Calculated properties

## α-lithium iridate [C2/m]
r²SCANh results
polycrystalline shear modulus G: 73.6 GPa
polycrystalline Young's modulus E: 188 GPa
isotropic Poisson's ratio: 0.276
elastic modulus C<sub>11</sub>: 323 GPa
elastic modulus C<sub>12</sub>: 119 GPa
elastic modulus C<sub>13</sub>: 59.6 GPa

## gray arsenic [R-3m]
revTPSS results
cell volume per atom: 21.4 Å³ per atom
lab value: volume 21.30 Å³/atom (4 K, diffraction)